Computed values

Within hybrid DFT (HSE06), a tetragonal W5Mo4(101) slab (I4/mmm, #139) (11.9 Å film) is found to have a calculated band-gap energy of 0.00 eV.
A (010) film of Ti3V2C5 (about 8 Å thick) was studied in BLYP, where its WF equals 3.69 eV.
Within mBEEF, the point defect Ge_{As} in trigonal Zr6FeAs2 (P31m, #157) (1 in 6) is found to have an electronic density of states near the Fermi level (within about 0.4 eV) of 0.925 states/eV per atom.
an orthorhombic V3Mo(010) slab (Cmcm, #63) (16.8 Å film) was studied in PET-OMAD-S (machine-learned potential), where its γ_surf equals 2.65 J m-2.
Within MS1, the (001) surface of Ag2TeO3 (P21/c) (10.8 Å film) is found to have a calculated band-gap energy of 1.66 eV.
Within MACE-MPA-0 (machine-learned potential), cubic Ta3VMn4Co8 (Pm-3m, #221) is found to have a VRH shear modulus G of 51.58 GPa, a Hill-averaged Young's modulus of 142.0 GPa, a maximum zone-centre phonon frequency ω_max of the modelled cell of 248.7 cm^-1, an energy of mixing ΔE_mix (reference states: TaMnCo2 and VMnCo2, both in space group Fm-3m) of 14.25 meV/atom, a VRH Poisson's ratio of 0.377 and a speed of sound (longitudinal, polycrystalline) of 5.035 km s⁻¹.
As measured, GeP (C2/m) has a band gap of 0.9 eV. rhombohedral GeP (R-3m, #166) was studied in HISS (remark: doubtful), where its calculated lowest direct bandgap equals 1.993 eV.
an orthorhombic PdIn2(100) slab (Fddd, #70) (8.2 Å film) was studied in DFT (r2SCAN), where its mean nearest-neighbor separation equals 2.693 Å, its slab thickness d between the centres of the outermost atoms equals 6.796 Å and its shortest interatomic distance equals 2.641 Å.